DFT results

With r2SCAN+D3(BJ), we obtain for SnAl2 [Immm] a calculated band gap of 0.00 eV.
With Stillinger-Weber (force field), we obtain for ordered Cd0.25Zn0.75S0.5Se0.5 [Cmm2] ((100)-plane biaxial strain: +1.6%) a mean atomic volume of 23.0 Å³ per atom.
With DFT (PBE), we obtain for PbSrZrSnO6 [P4/mmm] a hole eff. mass (directional harmonic avg.) of 1.520 m_e.
Calculations on Ni3Ga [Pm-3m] with CHGNet 0.3.0 (machine-learned potential) yield a bulk modulus B0 of 176 GPa.
Calculations on IrCu [P-6m2] (biaxially strained by +2.25% in the (0001) plane, cell otherwise fixed) with PET-OMat-S (machine-learned potential) (remark: without LO-TO splitting) yield an ω_max(Γ) of 223 1/cm.
With PBE+D3(BJ), we obtain for L12 Ag3Au an average DOS within approximately ±0.2 eV of the Fermi level of 0.258 states/eV per atom.
With optB88-vdW, we obtain for ZrCd2 [P6_3/mmc] (lattice parameters set to TiCd2 values) (remark: doubtful) an average DOS within approximately ±0.4 eV of the Fermi level of 1.067 states/eV per atom.
With PBE+U, we obtain for ordered SrHf0.5Zr0.5O3 [P4/m] (lattice parameters set to Sr2HfTiO6 values) an electron band mass of 0.48 m_e.
With DFT (PBEsol), we obtain for Li4CaCdSn2 [R-3m] (remark: without LO-TO splitting) an ω_max(Γ) of 372 1/cm.
With PBE+D3(BJ), we obtain for Y2OSeTe [R3m] a mean atomic volume of 22.4 Å³ per atom.
Calculations on Ag2Mg2CS [P4mm] with HSE06@PBE yield a calculated band gap of 1.12 eV.
With rVV10, we obtain for ordered Sn0.5Ge0.5S [Pmn2_1] a longest S–X distance (X = first-shell neighbor) of 2.693 Å.
Calculations on Zr6CB5 [C2/m] (lattice parameters set to Zr6CN5 values) with DFT (PBEsol) yield an average nearest-neighbor distance of 2.253 Å and an avg. NN distance at the B site (6 neighbors) of 2.299 Å.
Calculations on Hf [Fm-3m] with DFT (PBEsol) yield a Debye temperature from elastic constants of 223.9 K. As measured, Hf (phase not stated) has a Debye temperature of 252 K (low-temperature limit, approximate).
With DFT (PBEsol), we obtain for YGaS3 [R3c] (under 0.5 GPa) a hole eff. mass (directional harmonic avg.) of 0.649 m_e, a G_Hill of 22.56 GPa, a modulus of elasticity (Hill average) of 60.62 GPa, an elastic tensor component C11 of 114.6 GPa and an elastic tensor component C12 of 65.46 GPa.
With PET-OMat-S (machine-learned potential), we obtain for CoCu2Al2 [R3m] a formation energy per atom of -0.01 eV per atom.
Calculations on Mn6FeNi7 [P4/mmm] ((001)-plane biaxial strain: -4.5%) with MEAM (force field) yield an E(ε) − E(0) of -0.487 meV atom⁻¹ and an avg. in-plane stress (+ = tension) of 6.281 GPa.
Calculations on zinc blende ZnS [F-43m] with hybrid DFT (HSE06) yield a calculated band gap of 3.24 eV. In experiments on it, the band gap is 3.67 eV (cubic, 298 K).
With DFT (r2SCAN), we obtain for ZnGeN2 [P-6m2] (remark: doubtful) an average DOS within approximately ±0.2 eV of the Fermi level of 0.316 states/eV per atom.
Calculations on yttrium monoaluminate [R-3c] (-1.2% strain applied along the [0001] axis) with PET-OMat-S (machine-learned potential) yield an E(ε) − E(0) of 1.471 meV atom⁻¹ and a σ_uniaxial (tensile > 0) of -3.877 GPa.
With rev-vdW-DF2, we obtain for PtPb4 [Ccce] (on the lattice of PtSn4) an average DOS within approximately ±0.2 eV of the Fermi level of 0.382 states/eV per atom.
With DFT (PBE), we obtain for Ba2YCu5S6 [C2/m] ((100)-plane biaxial strain: -1.5%) an electron band mass of 0.57 m_e.
Calculations on a 2D sheet of GeIn2Te4 with DFT (PBEsol) yield an average DOS within approximately ±0.2 eV of the Fermi level of 0.212 states/eV per atom and a mean 2D Young's modulus of 84.00 N/m.
Calculations on ordered Sn0.2Si0.8C [Imm2] with PET-MAD-S 1.6 (machine-learned potential) yield a formation energy per atom of -0.06 eV per atom.
With HSE06@PBE, we obtain for post-perovskite MgGeO3 [Cmcm] a calculated band gap of 4.50 eV. As measured, MgGeO3 (Pbca) has an optical gap of 5.68 eV (polycrystal, 295 K, diffuse reflectance).
Calculations on a 2D sheet of ordered Hf0.5Zr0.5TeSe (+0.8% equibiaxial in-plane strain) with DFT (PBE) yield a calculated band gap of 0.00 eV.
Calculations on orthorhombic barium titanium oxide ((001)-plane biaxial strain: -1.6%) with DFT (PBEsol) yield an ε(0) of 68.0. When unstrained BaTiO3 (orthorhombic, Amm2) is measured, the static permittivity is 800 (213 to 268 K, approximate, below 1e8 Hz).
Calculations on ordered Zr0.5Ti0.5Si [Pmn2_1] ((001)-plane biaxial strain: +1%) with rev-vdW-DF2 yield a calculated band gap of 0.00 eV.
With DFT (PBE), we obtain for chalcopyrite CGSe [I-42d] a lattice parameter a of 5.665 Å, a c of 11.25 Å, a density ρ of 5.359 g/cm³ and an average nearest-neighbor distance of 2.437 Å. In experiments on CuGaSe2 (I-42d), a = 5.6 Å (experimental value quoted from Hahn et al.) and the density is 5.56 g/cm³ (chalcopyrite).
With PET-MAD-S 1.6 (machine-learned potential), we obtain for Ta3VO10 [P-4] a mean atomic volume of 13.3 Å³ per atom.
Calculations on rock-salt RbBr [Fm-3m] with PET-OMat-S (machine-learned potential) yield a mean atomic volume of 43.3 Å³ per atom. Measurements on it find a volume of 40.65 Å³/atom (diffraction).
Calculations on face-centered cubic copper with PW91 yield an average DOS within approximately ±0.2 eV of the Fermi level of 0.306 states/eV per atom and an average vF of 10.84 10⁵ m/s.